DFT results

With r²SCAN, we obtain for Fe2LiRbO4 (space group P2_1, no. 4) a maximum local magnetic moment of 3.52 μ_B, a magnetisation μ0M of 0.00 T and an energy of the lowest non-ferromagnetic order relative to the ferromagnetic state of -426 meV per magnetic atom.
With r²SCAN, we obtain for YAsS (space group P4/nmm, no. 129) a formation energy per atom of -1.8 eV/atom.
Calculations on TlLiS2 (space group R-3m, no. 166) with r2SCANh yield a volume of 20 Å3/atom.
With r²SCAN, we obtain for GaBaSiH (space group P-3m1, no. 164) a high-frequency dielectric constant ε∞ (r2SCAN) of 21.47.
Calculations on HgGd2Se4 (space group I-42d, no. 122) with r²SCAN yield a volume of 29 Å3/atom.
With r²SCAN, we obtain for V16Ta5Ti3 (space group P-43m, no. 215) a shear modulus G of 21 GPa and a Young's modulus of 60 GPa.
Calculations on Sn2AuSc2Li (space group I-42d, no. 122) with r²SCAN yield a theoretical density of 6.73 g/cm^3, a cohesive energy of 3.87 eV/atom and a density of states at the Fermi energy of 0.177 per eV per atom.
Calculations on gadolinium oxide bromide (space group P4/nmm, no. 129) with r2SCAN+rVV10 yield a formation energy per atom of -3.2 eV/atom.
Calculations on SnReCl8 (space group Immm) with r2SCAN+rVV10 (remark: the magnetic order is undecided) yield a maximum local magnetic moment of 0.59 μ_B and a magnetisation μ0M of 0.05 T.
With GGA-PBE, we obtain for LuRbBr4 (space group I4_1/a, no. 88) a volume of 42 Å3/atom.
With HSE, we obtain for Er2Ba3O6 (space group Cmcm, no. 63) (remark: 4f moments left out) a magnetic moment of 0.0 μB per atom.
Calculations on Hf2BiNaO6 (space group Pc, no. 7) with r²SCAN yield a theoretical density of 8.49 g/cm^3, an energy above the convex hull of competing phases of 14 meV/atom and a cohesive energy of 6.18 eV/atom.
Calculations on ZrAgIO6 (space group P312, no. 149) with HSE06+D3 yield a formation energy per atom of -1.1 eV/atom.
Calculations on Al3GaNiEu (space group Cmcm, no. 63) with r²SCAN yield a magnetic moment of 0.0 μB per atom.
With HSE, we obtain for AlNaS2 (space group R-3m, no. 166) a formation energy per atom of -1.3 eV/atom.
With r2SCAN+rVV10, we obtain for CuCs2O3 (space group Cmcm, no. 63) a volume of 22 Å3/atom.
Calculations on thallium indium sulfide (space group P-6m2, no. 187) with r2SCAN+rVV10 yield a volume of 24 Å3/atom. When TlInS2 (P63/mmc) is measured, the volume is 23.63 Å³/atom (diffraction).
With r2SCAN+U, with Eu²⁺ and U = 5 eV, we obtain for Ga4AuPd3Eu2 (space group P-4m2, no. 115) an electronic band gap from Hubbard-corrected r2SCAN with 4f states included of 0.00 eV.
With r²SCAN, we obtain for Sc2MnGa6 (space group Fm-3m) a formation energy per atom of -0.4 eV/atom.
Calculations on rhombohedral FeF3 (space group R-3c) (transition: Néel) with r2SCAN+U fit to orders yield a Curie–Weiss temperature ΘCW from exchange parameters fitted to magnetic orderings of -566 K, a magnon band width W_mag (fit to spin configurations) of 55 meV and a magnon velocity vm by energy-mapping analysis of 18.3 km/s. Measurements on it find a Curie-Weiss temperature of -610 K (rhombohedral, single crystal).
Calculations on Ru4GdRbP4 (space group P4/mmm, no. 123) with r²SCAN yield a volume of 19 Å3/atom.
With r²SCAN, we obtain for Li7N2F (space group Cm, no. 8) a theoretical density of 1.44 g/cm^3 and a cohesive energy of 3.07 eV/atom.
With DD-r2SCANH with spin-orbit coupling, we obtain for B2AsP (space group I-42d, no. 122) a calculated band-gap energy of 1.9 eV.
With evGW0, we obtain for reidite (zirconium(IV) silicate) (space group I4_1/a, no. 88) a calculated band-gap energy of 7.0 eV. Experiment gives ZrSiO4 (I41/amd) a band gap of 7.1 eV (estimate from synchrotron-excited luminescence spectra).